GGA-PBEsol gives LaAuSeSO8 (P3m1) a CBM effective mass of 0.57 m0.
MACE-MPA-0 (machine-learned potential) predicts that Sc4FeZn (P4/mmm) has a Voigt–Reuss–Hill shear modulus of 29.59 GPa, an E_Hill of 75.48 GPa, a c11 of 107.6 GPa, a c12 of 21.71 GPa, a c13 of 43.52 GPa and a c33 of 72.85 GPa.
GGA-PBEsol predicts that ZnTi2Te4 (C2/m) (remark: without LO-TO splitting) has an ω_max(Γ) of 261 1/cm.
HSE gives Sc5NbRu8In2 (P2/m) a DOS within ~0.4 eV of E_F of 0.462 states/eV per atom.
r²SCAN gives Y3GaO6 (Cmc21) (at 5 GPa) a cell parameter a of 8.751 Å, a b-axis lattice constant of 10.97 Å, a c-axis lattice parameter of 5.364 Å, a ρ of 5.579 g cm⁻³, an average nearest-neighbor distance of 2.019 Å and a shortest Y–neighbor distance in the first coordination shell of 2.176 Å. Experiment gives Y3GaO6 (Cmc21) a = 8.843, b = 11.098, c = 5.398 Å (powder, 295 K, X-ray diffraction, on the paper's own axes).
PET-OMat-S (machine-learned potential) predicts that AlB2-type VB2 (P6/mmm) (-2.4% biaxial strain in the (0001) plane) has a strain energy of 20.85 meV/atom and an average in-plane stress (tensile positive) of -17.77 GPa.
GAM predicts that Ta2WMo6 (C2/m) has a DOS within ~0.2 eV of E_F of 0.446 states/eV per atom.
PET-OMat-S+D3(BJ) (machine-learned potential) predicts that ordered MoS0.5Se1.5 (P3m1) (-3% equibiaxial strain in (0001)) (remark: without LO-TO splitting) has an ω_max(Γ) of 446 1/cm.
GFN1-xTB (tight binding) predicts that wurtzite SiC has an average volume per atom of 11.3 Å³/atom. In experiments on it, the volume is 10.34 Å³/atom (diffraction).
WC predicts that NpBr3 (P63/m) (remark: doubtful) has a calculated energy gap of 0.00 eV.
r²SCAN gives Mn2HfTeO8 (Cmmm) (FM state) (remark: doubtful: it relaxed to a cell whose proportions differ from the given one's by over 8%) a largest on-site spin moment of 3.754 Bohr magnetons.
MACE-MPA-0 (machine-learned potential) predicts that Ba2Al2O5 (P4/mmm) (at p = 5 GPa) has an average volume per atom of 13.3 Å³/atom.
HSE predicts that Ni2AgSn (Ama2) (at p = 4 GPa) has a calculated energy gap of 0.00 eV.
HSE predicts that Fr2AsOF5 (I4mm) has an average volume per atom of 22.7 Å³/atom.
DD-r2SCANH gives Ca3ZnO4 (Amm2) a calculated energy gap of 5.00 eV.
HSE predicts that ScMnPb (P4/nmm) (in the unit cell of ScMnGe) has a calculated energy gap of 0.00 eV.
r²SCAN predicts that Ti3In2 (R-3m) has a magnetization M of 0.35 μ_B/atom.
r²SCAN predicts that PtRh4 (I4/m) has an E_form of -0.02 eV atom⁻¹.
HSE gives Pb4SnSeTe4 (I4/mmm) a strong-absorption onset (α = 10 μm⁻¹) of 1.434 eV, an optical reflectance for 589 nm light of 61.17 %, an optical constant n at 589 nm of 6.390, a 589 nm extinction coefficient of 3.350, an optical constant n at 193 nm of 1.157 and a 193 nm extinction coefficient of 1.233.
HSE gives NaCl (R3m) a calculated direct gap E_g,dir of 6.205 eV and a direction-averaged hole mass m_h (harmonic mean) of 2.164 m0. As measured, NaCl (Fm-3m) has a band gap of 8.5 eV.
LDA predicts that C4H12Br4FeP (F-43m) (-1% equibiaxial strain in (001)) has a magnetization M of 0.23 μ_B/atom.
r2SCAN+D3(BJ) gives In2O2ClBr (Pmm2) an average volume per atom of 20.4 Å³/atom.
evGW0@r2SCAN predicts that MgPbSnSe3 (P3m1) has a calculated direct gap E_g,dir of 0.716 eV.
revTPSS predicts that WCr4Al (F-43m) has an E_form of -0.02 eV atom⁻¹.